Compound  Space group  System  measured  Theory  Remark  Result
La₄IrSeS₂  #10  +2.4% uniaxial strain along [001]  -  r2SCAN  -  atomic volume 27.3 Å^3/atom
VTi₃S₄Te₄  #156  on the lattice of VSn3S4Te4  -  rVV10  -  magnetic moment 0.10 μB per atom
Si4H8N2S2  C2/c  -2% biaxial strain in the (100) plane  -  LDA  -  harmonic average of the effective mass of holes over crystal directions 3.953 m_e
TiCuAl₂  #123  on the lattice of TiPtAl2  -  MACE-MPA-0 (machine-learned potential)  -  elastic tensor component C44 73.93 GPa; ν_VRH 0.299; longitudinal wave velocity of the polycrystalline aggregate 5.817 km/s; shear sound speed (polycrystalline) 3.116 km/s; θD from the mean sound velocity 417.4 K
Ga4Al2As3Sb3  P3m1  -3% biaxial strain in the (0001) plane  -  PBEsol  -  strain energy Es 20.54 meV/atom; direction-averaged in-plane stress σip (positive for tension) -4.367 GPa
Co₅Pt₂  #12  -  -  PET-OMat-S (machine-learned potential)  -  isotropic shear modulus μ (Hill approximation) 89.15 GPa; Young's modulus E in the Hill approximation 210.9 GPa; ν_VRH 0.183; longitudinal wave velocity of the polycrystalline aggregate 4.176 km/s; shear sound speed (polycrystalline) 2.602 km/s; θD from the mean sound velocity 369.4 K
C7H3F2As  P21/m  at 4 GPa  -  r²SCAN+D3(BJ)  -  atomic volume 10.7 Å^3/atom
MgV₂O₅  #63  +1.2% uniaxial strain along [001]  -  PBEsol  doubtful  harmonic average of the effective mass of holes over crystal directions 5.443 m_e
HfNb2TiO8  P2/m  -  -  vdW-DF2  doubtful: it includes the strain energy of another functional's geometry  enthalpy of formation -3.25 eV atom⁻¹
Ti₅Ga  #65  -  -  r2SCAN  doubtful: it includes the strain energy of another functional's geometry  enthalpy of formation -0.20 eV atom⁻¹
Au3Ag  I4/mmm  -  -  EAM (force field)  -  atomic volume 16.8 Å^3/atom
MnCo2Al4  R-3m  -  -  PBEsol  -  theoretical density 5.102 g cm⁻³; avg. NN distance rNN 2.416 Å; unit-cell parameter a 4.053 Å; unit-cell edge length c 19.27 Å; average nearest-neighbor distance at the 11-coordinate Co site 2.550 Å
SrTlO6Br  P312  -  -  LDA  -  frequency of the lowest Γ-point optical mode (negative values denote imaginary frequencies) 22.56 cm^-1
C4H9N  P21/c  -  volume = 8.26 Å³/atom (205 K, diffraction)  rVV10  -  atomic volume 7.5 Å^3/atom
Ta₆TiV₃Ag₂  #107  -  -  MACE-MPA-0 (machine-learned potential)  doubtful: it relaxed to a cell whose proportions differ from the given one's by over 8%  elastic tensor component C44 47.82 GPa; ν_VRH 0.394; longitudinal wave velocity of the polycrystalline aggregate 3.850 km/s; shear sound speed (polycrystalline) 1.612 km/s; θD from the mean sound velocity 211.1 K
rhombohedral BiFeO3  R3c  +1.8% shear strain between [0001] and [11-20]  -  PBEsol+DMFT  -  largest long-lived d-shell local moment in the paramagnetic state 4.687 Bohr magnetons; largest equal-time local magnetic moment of any d shell 4.715 Bohr magnetons